Al₂AsP in P3m1, trigonal, +3% biaxial strain in (101̄0), no Poisson relaxation by PBE+D3 → calculated E_g 1.5 eV
CrNbO4 in I-4m2, +1% biaxial strain in the (110) plane, other dimensions held by LDA+U → net magnetic moment μ 0.5 Bohr magnetons per atom
AuInCr₄S₈ in F4̄3m, cubic, ISPIN = 1 by DFT-LDA → calculated E_g^dir 0.619 eV
Zn₂STe in R3m, rhombohedral by GGA-PBEsol → isotropic shear modulus μ (Hill approximation) 27.20 GPa, Young's modulus (Voigt–Reuss–Hill average) 70.84 GPa, single-crystal elastic constant C11 101.0 GPa, single-crystal elastic constant C12 39.27 GPa, single-crystal elastic constant C13 35.61 GPa
rutile TiO2 in P42/mnm, +1.5% biaxial strain in the (001) plane by GFN1-xTB (tight binding) → energy relative to the unstrained structure 2.889 meV atom⁻¹, mean biaxial stress (tension positive) 3.231 GPa
Cs4WTeO6 in P3 by HSE06@PBE → calculated E_g 3.3 eV
NaTlZn₂F₆ in Pmm2, orthorhombic, at a pressure of 5 GPa by HSE06@PBE → calculated E_g 5.2 eV
NbS2, sheet by GGA-PBEsol (remark: without LO-TO splitting) → top zone-centre optical mode 388 cm⁻¹
h-MgO in P63/mmc by rigid-ion Morse (force field) → V/N 11 Å^3/atom [observed: MgO (Fm-3m): volume = 9.35 Å³/atom (300 K, diffraction)]
In2GaAlS6 in Cm by GGA-PBEsol → V/N 21 Å^3/atom
cubic LAO in Pm3̄m, cubic, -3% [001] uniaxial strain by PBE+D3 → calculated E_g^dir 3.317 eV [observed: unstrained LaAlO3 (R-3c): band gap = 5.6 eV (single crystal, optical measurement)]
Al3AsSb2 in Imm2, -1% biaxial strain in the (001) plane by PBE+D3(BJ) → calculated E_g^dir 1.041 eV
silica in C2/m, monoclinic by MACE-MPA-0 (machine-learned potential) → enthalpy of formation -2.7 eV per atom [observed: SiO2 (phase not stated): formation enthalpy = -3.147 eV/atom (298.15 K, solid)]
monoclinic lanthanum tantalate, +1% uniaxial deformation along [010], cell otherwise fixed by r2SCAN meta-GGA → average nearest-neighbour interatomic distance 2.035 Å, shortest center-to-vertex distance in the O coordination polyhedron 1.924 Å, longest O–neighbour distance in the first coordination sphere 2.055 Å
hexagonal diamond silicon, ε_biax = +4.5% in the (0001) plane by MACE-MPA-0 (machine-learned potential) → V/N 22 Å^3/atom [observed: unstrained Si (Fd-3m): volume = 20.02 Å³/atom (diffraction)]
SbNiO₂F₂ in C2/c, monoclinic by PBE+U → unit-cell parameter a 11.60 Å, lattice parameter b 5.014 Å, c 5.614 Å, β angle of the conventional unit cell 96.10 deg
manganese selenide in P6₃/mmc, hexagonal, ε_biax = +1.2% in the (112̄0) plane by GGA-PBE (remark: not the ground state) → density of electronic states g(E) within roughly 0.2 eV on either side of the Fermi level 0.726 states/eV per atom, mean Fermi velocity ⟨v_F⟩ 3.895 10⁵ m/s, spin polarization around the Fermi energy -2.35 %, maximum local spin moment 3.712 μB
In₄SiGe₃O₁₄ in R3̄m, rhombohedral, -3% uniaxial deformation along [11̄00], cell otherwise fixed by r2SCAN meta-GGA → electron effective mass m* 0.24 m_0
Si₂GeC in Cm, monoclinic, +2% [010] uniaxial strain by GGA-PBEsol → V/N 15 Å^3/atom
Zn₄S₂SeTe in Pmm2, orthorhombic, ε_biax = -3% in the (010) plane by TPSS → V/N 22 Å^3/atom
CdPO₃ in R3, rhombohedral, +1.2% [0001] uniaxial strain by GGA-PBEsol (remark: doubtful) → electron effective mass m* 1.58 m_0
B2 cobalt aluminide in Pm3̄m, cubic, +2% [111] uniaxial strain by EAM (force field) → softest optical mode frequency at q = 0 (negative if unstable) 334.1 cm⁻¹
HfSn₃O₈ in C2/m, monoclinic, ε_biax = +1.6% in the (001) plane by GGA-PBE → orientationally averaged effective hole mass (harmonic average) 1.701 m_0
MnFePtNi₉ in Amm2, orthorhombic by DFT-LDA (remark: doubtful: it includes the strain energy of another functional's geometry) → enthalpy of formation 0.0 eV per atom
NaLaTi2O6 in I-42m, +3% shear strain between [110] and [001] by GGA-PBEsol → calculated E_g 2.1 eV
CsCl-type ruthenium monosilicide, ε_biax = +1% in the (001) plane by GGA-PBE → energy relative to the unstrained structure 4.100 meV atom⁻¹, mean biaxial stress (tension positive) 5.207 GPa
Cs₆CoZnCl₁₀ in I4̄2m, tetragonal, -1.6% [110] uniaxial strain by revPBE → maximum local spin moment 2.432 μB
InSbSeTe₂, nanosheet by GGA-PBE (remark: doubtful) → ionization energy 5.1 eV
Ga₄TeSe₂S in P3m1, trigonal, P3m1 chemical order, 25% hetero-pairs by HSE06@PBE → calculated E_g 1.0 eV
SnSi3C2Ge2 in Cm, -2% uniaxial strain along [100] by GGA-PBE → longest Si–neighbour distance in the first coordination sphere 2.081 Å, mean transverse strain ε_trans 0.362 %
Ta₂Nb₃N₅ in Amm2, orthorhombic by r2SCAN meta-GGA → calculated E_g 0.0 eV
Cs2PdAuF6 in Fm-3m by TPSS → density of electronic states g(E) within roughly 0.2 eV on either side of the Fermi level 0.315 states/eV per atom